Calculated properties

formula & space group & system & lab value & theory & remark & result \\
\hline
BaAlGa & P$\bar{6}$m2, no. 187 & - & - & PBEsol & - & single-crystal elastic constant C13 17.11 GPa; single-crystal elastic constant C33 64.48 GPa; single-crystal elastic constant C44 24.81 GPa; Poisson's ratio (Voigt–Reuss–Hill average) 0.235; polycrystalline P-wave velocity 4.058 km s⁻¹; aggregate shear-wave velocity V$_S$ 2.388 km s⁻¹ \\
CoPd$_2$NiGe$_4$ & Pm, no. 6 & -1.5% equibiaxial strain in (001) & - & MACE-MPA-0 (machine-learned potential) & - & strain energy 3.746 meV atom⁻¹; avg. in-plane stress (+ = tension) -2.728 GPa \\
HfV2C2Si & P3m1 & -1.2% biaxial strain in the (0001) plane & - & PET-OMat-S (machine-learned potential) & - & volume 11.9 Å³/atom \\
zinc-blende BP & F-43m & - & volume 11.77 Å³/atom (diffraction) & PET-OMat-S (machine-learned potential) & - & volume 11.7 Å³/atom \\
ordered GaTe$_{0.25}$Se$_{0.75}$ & P3m1, no. 156 & - & - & HSE06@PBE & - & calculated E$_{gap}$ 1.10 eV \\
Hf$_3$Nb$_2$O$_{10}$ & I4/mmm, no. 139 & -2.4% equibiaxial strain in (001) & - & r²SCAN & doubtful: two programs disagree under PBEsol & strain energy 26.52 meV atom⁻¹ \\
Pt$_{10}$In$_2$CS & Pmmm, no. 47 & under 6 GPa pressure & - & PBEsol & - & calculated E$_{gap}$ 0.00 eV \\
B$_2$SbAs & P$\bar{4}$m2, no. 115 & - & - & PBEsol & - & elastic-constant Debye temperature T$_D$ 549.3 K \\
ScSnGeSbSe$_5$ & P3m1, no. 156 & +1% equibiaxial strain in (0001) & - & r²SCAN & - & hole conductivity effective mass (directional harmonic mean) 1.072 m₀ \\
In$_2$GaSe$_3$ & C2/m, no. 12 & -4.5% equibiaxial strain in (001) & - & HSE06@PBE & - & calculated E$_{gap}$ 1.68 eV \\
Bi₂MoO₈Ti & C2, #5 & - & - & HSE06 & - & calculated E$_{gap}$ 2.80 eV \\
ordered Sn$_{0.25}$Ge$_{0.75}$Br$_2$ & P$\bar{6}$m2, no. 187 & -3% equibiaxial strain in (0001) & - & rev-vdW-DF2 & - & strain energy 9.759 meV atom⁻¹; avg. in-plane stress (+ = tension) -1.612 GPa \\
ordered Hf$_{0.5}$Zr$_{0.5}$GeO$_4$ & Cm, no. 8 & - & - & r²SCAN & - & calculated E$_g$ (direct) 4.740 eV \\
TlHClF & Ima2, no. 46 & - & - & PBEsol & - & hole conductivity effective mass (directional harmonic mean) 0.956 m₀ \\
anatase hafnium oxide & - & - & HfO2 (phase not stated): band gap 6.0 eV (gate dielectric) & PW91 & - & calculated E$_{gap}$ 4.41 eV \\
ordered In$_{0.5}$Al$_{0.5}$N & P3m1, no. 156 & - & In0.5Al0.5N (alloy, wurtzite, P63mc): optical gap 2.56 eV (film, sputtered on sapphire, degenerate n-type 10^20-10^21 cm-3, Burstein-Moss shifted) & HSEsol & - & calculated E$_{gap}$ 1.90 eV \\